Simulation summary

According to DFT (PBE), the cubic potassium bromoplatinate (111) surface (film thickness 5.8 Å) has an electron affinity of 4.7 eV. At the DFT (PBE) level, a (11-20) film of CsKBr2 (about 7 Å thick, with Na for the outermost Cs) shows an electron affinity of 2.2 eV. According to HSE06@PBE, the tetragonal lanthanum oxide chloride (100) surface (space group P4/nmm) (film thickness 10.3 Å) has a calculated band gap of 6.1 eV. At the DFT (PBEsol) level, AlGa2InO6 (space group R3) shows a formation energy of -2.1 eV/atom. According to rev-vdW-DF2, an In(Sn) center in romarchite (stannous oxide) (on 1 of 16 sublattice sites) has a density of states within about 0.4 eV of the Fermi level of 0.095 states/eV per atom. At the DFT (PBE) level, the CaF2-type nickel disilicide (111) surface (film thickness 9.3 Å) shows a density of states within about 0.2 eV of the Fermi level of 0.335 states/eV per atom. At the DFT (PBEsol) level, the (001) facet of FeB (iron monoboride) (space group Pnma) (film thickness 7.9 Å) shows a mean distance to the nearest neighbour of 1.905 Å, a distance between the film's outermost nuclei of 6.917 Å and a shortest distance between two atoms of 1.680 Å. At the DFT (r2SCAN) level, rock-salt lithium chloride (remark: doubtful) shows a volume of 16 Å³/atom. Experiment gives it a volume of 17.00 Å³/atom (diffraction). According to PBE0@PBE, the BaHfTe3 (100) surface (space group Pnma) (film thickness 4.0 Å) has a calculated smallest direct gap of 1.897 eV. According to DFT-LDA, the IrMo (11-20) surface (space group P-6m2) (film thickness 6.8 Å) has a density of states within about 0.2 eV of the Fermi level of 1.131 states/eV per atom. At the DFT (PBEsol) level, C2Ru (space group Pmmn) shows a density of states within about 0.2 eV of the Fermi level of 0.531 states/eV per atom, a shear modulus (Hill average) of 96.90 GPa, a Young's modulus (Hill average) of 249.2 GPa, a Poisson's ratio (Hill average) of 0.286, a longitudinal speed of sound in a polycrystal of 6.565 km/s and a transverse speed of sound in a polycrystal of 3.595 km/s. At the DFT (r2SCAN) level, a V(Cd)× center (next to 4 Se) in BeCd3S2Se2 (space group P3m1) (supercell size: 32 atoms, reference: pure elements) shows a formation energy of 3.4 eV.